Calculated properties

With rVV10, we obtain for solid hydrogen peroxide (HO) in P4<sub>1</sub>2<sub>1</sub>2, No. 92 (at 2 gigapascals) a theoretical electronic band gap of 4.3 eV.
With SCAN, we obtain for CuGaSe<sub>2</sub> in R-3m, No. 166 a theoretical electronic band gap of 0.4 eV. In experiments on CuGaSe2 (I-42d), the band gap is 1.64 eV.
Calculations on trirutile MgBi<sub>2</sub>O<sub>6</sub> (uniaxial [001] strain of +2%) with hybrid DFT (HSE06) yield a theoretical electronic band gap of 0.9 eV. Measurements on unstrained MgBi2O6 (trirutile, P42/mnm) find a band gap of 1.66 eV (powder, UV-Vis diffuse reflectance).
With hybrid DFT (HSE06), we obtain for SnSeS in I2<sub>1</sub>2<sub>1</sub>2<sub>1</sub>, No. 24 a theoretical electronic band gap of 2.6 eV. As measured, SnSeS (alloy, P-3m1) has a band gap of 1.59 eV (nanostructure, diffuse reflectance).
With rev-vdW-DF2, we obtain for TiMo<sub>2</sub>RuN<sub>4</sub> in P-3m1, No. 164 a theoretical electronic band gap of 0.0 eV.
Calculations on TlGeSbI6 in P312 with DD-r2SCANH yield a theoretical electronic band gap of 2.5 eV.
Calculations on Zr<sub>2</sub>PtAl<sub>3</sub> in P3m1, No. 156 with r2SCAN-L yield a theoretical electronic band gap of 0.0 eV.
With hybrid DFT (HSE06), we obtain for ZnTa2O6 in P42/mnm (-1.5% uniaxial strain along [001]) a theoretical electronic band gap of 4.5 eV. When unstrained ZnTa2O6 (Pbcn) is measured, the band gap is 4.36 eV.
With hybrid DFT (HSE06), we obtain for Rb<sub>2</sub>InLuS<sub>4</sub> in P2/m, No. 10 a theoretical electronic band gap of 2.5 eV.
With optB88-vdW, we obtain for MgZr<sub>2</sub>Rh in P4mm, No. 99 (at 6 gigapascals) a theoretical electronic band gap of 0.0 eV.
With HSE12s, we obtain for EuAgSF in P4/nmm, No. 129 (remark: doubtful) a theoretical electronic band gap of 1.9 eV.
Calculations on B8 BaO with mBEEF yield a theoretical electronic band gap of 3.1 eV. When BaO (phase not stated) is measured, the band gap is 3.98 eV (2 K, direct, at X).